First-principles data

formula  space group  system  functional  remark  result  experiment
Cr<sub>4</sub>S<sub>3</sub>OBr<sub>4</sub>  -  free-standing 2D crystal  DFT (r2SCAN)  -  largest local spin magnetic moment μ<sub>spin</sub> 3.032 μ_B  -
AgCuIn<sub>4</sub>  I422  -2% biaxial strain in the (110) plane  DFT (PBEsol)  -  length of lattice vector a 6.784 angstrom; lattice parameter c 5.238 angstrom; theoretical density 8.697 g/cc; mean nearest-neighbour (NN) spacing 2.789 angstrom; shortest Cu–neighbor distance in the first coordination shell 2.619 angstrom; maximum first-shell bond length around copper 2.906 angstrom  -
BiSmCuO4  I4mm  +2.4% uniaxial strain along [100]  DFT (PBE)  -  magnetization M 0.69 μB per atom  -
Ca<sub>2</sub>Zn<sub>3</sub>O<sub>5</sub>  R3m  -  MACE-MPA-0 (machine-learned potential)  -  formation enthalpy -2.03 eV per atom  -
cubic Laves phase LuAl<sub>2</sub>  -  -  DFT (PBE)  -  Poisson's ratio (Hill) 0.203; polycrystalline longitudinal sound velocity 5.051 km/s; polycrystalline transverse sound velocity 3.083 km/s; Θ<sub>D</sub> (elastic) 377.3 K  Debye temperature = 269 K (MgCu2 type, from Bloch-Grüneisen fit to resistivity, Bloch-Grüneisen resistivity fit)
AgMn<sub>2</sub>InTe<sub>4</sub>  I-42m  -  DFT (PBE)  -  magnetization M 0.00 μB per atom  -
VPtTe<sub>4</sub>  P2/m  -0.75% uniaxial strain along [001]  DFT (LDA)  -  D(E) averaged from about 0.2 eV below to about 0.2 eV above E<sub>F</sub> 0.665 states/eV per atom; spin polarization near E<sub>F</sub> 54.29 %; largest local spin magnetic moment μ<sub>spin</sub> 1.621 μ_B  -
InGaAlP<sub>3</sub>  P3m1  on the lattice of InGaAlAs3  DFT (PBEsol)  -  calculated lowest direct band-gap energy E<sub>dir</sub> 0.539 eV  -
Pb<sub>3</sub>SiGe<sub>4</sub>  P-43m  on the lattice of Sn3SiGe4  DFT (PBE)  -  bulk modulus 60 GPa  -
full-Heusler FeCo<sub>2</sub>Si  -  -  DFT (LDA)  -  volume per atom 10.4 Å³/atom  -
ordered KSn<sub>0.5</sub>Ge<sub>0.5</sub>Cl<sub>3</sub>  P4/mmm  -  DFT (PBEsol)  -  formation enthalpy -1.33 eV per atom  -
CuCd  Pm-3m  +1% biaxial strain in the (001) plane  DFT (r2SCAN)  -  volume per atom 15.8 Å³/atom  -
Ba<sub>2</sub>SrTi<sub>3</sub>O<sub>9</sub>  Amm2  -1% biaxial strain in the (001) plane  DFT (PBEsol)  -  strain-induced change in total energy 3.109 meV per atom; average of the two in-plane principal stresses (tension taken as positive) -3.800 GPa  -
Li<sub>2</sub>NbSbO<sub>6</sub>  R-3  -  DFT (PBE)  -  theoretical density 4.994 g/cc; mean nearest-neighbour (NN) spacing 1.987 angstrom; length of lattice vector a 5.195 angstrom; lattice parameter c 13.85 angstrom; ⟨d<sub>NN</sub>⟩ (Sb site, 6-fold coordination) 2.005 angstrom  -
ordered Ta<sub>0.5</sub>Nb<sub>0.5</sub>VO<sub>5</sub>  P4  +3.38% shear strain between [100] and [001]  DFT (PBEsol)  doubtful  direction-averaged hole mass m<sub>h</sub> (harmonic mean) 1.662 m_0  -
Sn3Pb3Si2  Pmm2  at 2 GPa  DFT (PBE)  -  D(E) averaged from about 0.2 eV below to about 0.2 eV above E<sub>F</sub> 0.167 states/eV per atom  -
CuNiSeTe  R3m  at 12 GPa  DFT (PBEsol)  -  length of lattice vector a 3.559 angstrom; lattice parameter c 17.05 angstrom; theoretical density 8.763 g/cc; mean nearest-neighbour (NN) spacing 2.441 angstrom; shortest Se–neighbor distance in the first coordination shell 2.394 angstrom; maximum first-shell bond length around selenium 2.455 angstrom  -
simple cubic Sb  -  -  PBE+D3(BJ)  -  Fermi velocity averaged over the Fermi surface 16.19 10⁵ m/s  -
Co2GeSi  P21  -  DFT (LDA)  doubtful: it includes the strain energy of another functional's geometry  formation enthalpy -0.47 eV per atom  -
Zn<sub>3</sub>S<sub>2</sub>Se  P3m1  +1.2% biaxial strain in the (11-20) plane  Stillinger-Weber (force field)  -  strain-induced change in total energy 2.320 meV per atom; average of the two in-plane principal stresses (tension taken as positive) 1.450 GPa  -
CrVS<sub>4</sub>  P-6m2  -  LDA (VWN)  -  magnetization M 0.00 μB per atom  -
IrCoAl<sub>2</sub>  Fm-3m  -  PET-OMat-S (machine-learned potential)  -  Hill shear modulus 88.95 GPa; Young's modulus E in the Hill approximation 232.4 GPa; elastic stiffness coefficient c<sub>11</sub> 274.9 GPa; elastic stiffness coefficient c<sub>12</sub> 162.7 GPa; elastic stiffness coefficient c<sub>44</sub> 121.2 GPa; Poisson's ratio (Hill) 0.306  -
Sr<sub>3</sub>PbTi<sub>2</sub>O<sub>9</sub>  P-3m1  -  DFT (LDA)  -  volume per atom 12.4 Å³/atom  -
Si  -  -  DFT (LDA)  -  volume per atom 19.8 Å³/atom  volume = 20.02 Å³/atom (298 K, diffraction)